Calculations on an As-for-Te substitution in monoclinic digallium tritelluride (space group Cc, monoclinic) with the study of a defect (r²SCAN+rVV10, against HSE06's band edges) yield a defect's formation energy in mid-gap, under the growth that favours it of 0.17 eV and a defect's formation energy in mid-gap on its cheapest site, under the growth that favours it of 0.17 eV.
With PBEsol, we obtain for cubic HfTiW₄(1 0 0) (space group F4̄3m, cubic) a surface energy of 3.38 J/m².
With r2SCAN, we obtain for CaFe2O4-type BaLa₂O₄ a binding energy of a hydrogen-like donor of 28.9 meV, an orbital radius of a hydrogen-like donor of 8.8 Å and a static permittivity that screens a point charge of 27.9.
Calculations on tetragonal CdBeTe₂(1 1 4) (space group I4̄2d, tetragonal) with r²SCAN+rVV10 yield a surface energy of 0.60 J/m².
Calculations on 1T-titanium(IV) sulfide (nonmagnetic calculation) with rev-vdW-DF2 yield a density of 3.30 g/cm³ and a states at Fermi level of 0.139 per eV per atom. As measured, TiS2 (P-3m1) has a density of 3.22 g/cm³ (293 K).
With r2SCAN, we obtain for hexagonal perovskite Ba₃NiIr₂O₉(0001) an adsorption energy of H by r2SCAN of -1.339 eV.
With HSE06, we obtain for 9R-barium manganese trioxide an energy of formation of -2.30 eV per atom.
Calculations on hexagonal LaSiO₃F (space group P6̄2c, hexagonal) with r2SCAN yield a volume of 13.1 Å³ per atom. Experiment gives it a volume of 13.15 Å³/atom (diffraction).
Calculations on orthorhombic strontium metaniobate (space group Pnma, orthorhombic) with r2SCAN yield an energy of formation of -3.13 eV per atom.
Calculations on cubic SrPb₃S₄ (space group Pm3̄m, cubic) with HSE06 yield a volume of 26.8 Å³ per atom.
Calculations on rhombohedral SrCaO₂ (space group R3̄m, rhombohedral) with the study of doping limits (r²SCAN, against HSE06's band edges) yield a p-type doping limit above the valence-band top of 0.11 eV and a n-type doping limit below the conduction-band bottom of -0.06 eV.
With the study of adsorption in HSE06+D4 (starting from r²SCAN's structures), we obtain for the (0001) surface of Co2Al2Si (space group P-3m1) an adsorption energy of O by HSE06+D4 of -1.20 eV.
With GW (G0W0 from r²SCAN), we obtain for triclinic Pr₁₇Dy₆InO₃₆ (space group P1, triclinic) (remark: 4f levels left out) a calculated band gap of 5.42 eV.
With r²SCAN+rVV10, we obtain for rhombohedral sodium hexafluorobismuthate (space group R3̄, rhombohedral) an energy of formation of -2.37 eV per atom.
Calculations on triclinic Ni₁₃Pd₂ (space group P1̄, triclinic) (double counting: fixed, kelvin: 600) with r²SCAN+DMFT at 600 K with a fixed double counting yield a magnetic ions' share of the states at the poorer edge of the gap by DMFT, taken as 0 if there is no gap or a wide band sets it of 0.00 %.
Calculations on orthorhombic Fe₅Ga₃Ge₂(1 1 3) (space group Cmcm, orthorhombic) with r2SCAN yield a surface energy of 1.52 J/m².
With r2SCAN, we obtain for the (230) surface of HgZn3O4 (space group Pmn21) a surface energy of 0.88 J/m².
With r2SCAN, we obtain for orthorhombic SrNi₂Zn (space group Pmma, orthorhombic) a net moment of 0.00 μB per atom.
With r²SCAN+rVV10, we obtain for YGa2 (space group P6/mmm) a mean surface energy of the equilibrium shape of 1.35 J/m², a flatness of the equilibrium shape of 1.07, an elongation of the equilibrium shape of 1, a sphericity of the equilibrium shape of 0.92 and a formation energy of a 5 nm particle of -0.563 eV per atom.
Calculations on tetragonal YTi₄N₄ (space group I4/m, tetragonal) with r2SCAN yield a density of 5.36 g/cm³, an energy above competing phases of 102 meV/atom, a cohesive energy of 6.38 eV/atom and a states at Fermi level of 0.32 per eV per atom.
Calculations on Ti4Sb3 (space group I-43d) with r2SCAN yield a shear modulus of 62 GPa and a Young's modulus of 157 GPa.
With r²SCAN+rVV10, we obtain for orthorhombic Sr₃CaS₄ (space group Cmmm, orthorhombic) a volume of 26.1 Å³ per atom.
Calculations on orthorhombic ErNi₂B (space group Pnma, orthorhombic) with r2SCAN yield an energy of formation of -0.43 eV per atom.
Calculations on tetragonal NbRh (space group P4/mmm, tetragonal) with r2SCAN yield a volume of 15.6 Å³ per atom. Experimentally, it has a volume of 15.38 Å³/atom (diffraction).
With r2SCAN, we obtain for Ba2CuWO6 (space group I4/mmm) a bulk modulus of 129 GPa.
Calculations on orthorhombic CaZn₂O₃ (space group Immm, orthorhombic) with r2SCAN yield an energy of formation of -2.05 eV per atom.
Calculations on orthorhombic La₃Co₂TlSn₆(0 1 0) (space group Cmmm, orthorhombic) with RPBE (remark: on the LaTl side of (010), next to La) yield an energy of CO2's fragments side by side in RPBE of -1.03 eV.
Calculations on monoclinic Li₂Cu₂ZrSe₄ (space group C2/m, monoclinic) with HSE06 yield a calculated band gap of 0.54 eV.
With HSE06, we obtain for tetragonal spinel Cu₂GeO₄ a calculated band gap of 3.97 eV.
With r2SCAN, we obtain for CsCl-type IrAl (species: O2) an energy given off on taking up O2 of 8.26 eV per molecule and a mass that the first step takes up as O2 of 10.9 %.
Calculations on triclinic FeTi₇F₂₄ (space group P1̄, triclinic) with r²SCAN+U yield an energy of formation of -3.57 eV per atom.
With r²SCAN+rVV10, we obtain for rhombohedral thallium bismuth diselenide(101̄7) (space group R3̄m, rhombohedral) a surface energy of 0.39 J/m².